1. NaLaO2, (110)-oriented film, t ≈ 8 Å, outermost La atoms replaced with Sm: r²SCAN net spin moment 0.50 Bohr magnetons per atom
2. perovskite KMgF3, neutral potassium vacancy defect (VK), cell size N_atoms = 40: r²SCAN mean outward displacement of first-shell atoms from the defect site 0.071 angstrom, largest host-atom relaxation distance 0.071 angstrom
3. SnGeSb2 (110) (space group I-42d), t_film = 8.6 Å: r²SCAN vacuum work function 4.29 eV
4. Na2PdC2 (space group P-3m1): r²SCAN unit-cell edge length a 4.433 angstrom, c-axis length 5.252 angstrom [measured: a = 4.464 Å (powder diffraction)]
5. BiSbTe3 (space group R3m), two-dimensional structure, 1-layer slab: PBE+D3 (remark: doubtful) ionization potential 5.05 eV
6. HfZrO4 (space group Pc): MACE-MPA-0 (machine-learned potential) volume per atom 11.5 Å³/atom
7. Pb2SnS2Te (space group C2): PET-OMat-S (machine-learned potential) volume per atom 29.3 Å³/atom
8. Zn3CdS4 (space group P-43m): PET-OMAD-S+D3(BJ) (machine-learned potential) bulk modulus K 77 GPa
9. L10 NiZn: GGA-PBE unit-cell edge length a 2.716 angstrom, c-axis length 3.280 angstrom, density 8.512 g/cc, mean nearest-neighbor separation 2.526 angstrom, separation of the closest pair of atoms 2.526 angstrom [measured: a = 2.76, c = 3.22 Å (L1_0, small primitive tetragonal cell)]
10. LiCoF4 (space group P2_1/c): r2SCAN+rVV10 (remark: not the ground state; doubtful: it includes the strain energy of another functional's geometry) heat of formation -2.55 eV/atom
11. TiWSi4 (110) (space group F222), t_film = 8.1 Å: optB88-vdW (remark: doubtful: it includes the strain energy of another functional's geometry) surface energy γ 2.35 J/m²
12. Ga2Al3Sb5 (space group Imm2), neutral antimony vacancy defect (VSb) (next to 1 Al and 3 Ga), 30-atom cell, μi = μi(pure element): SCAN (remark: doubtful: it includes the strain energy of another functional's geometry) defect formation energy 3.38 eV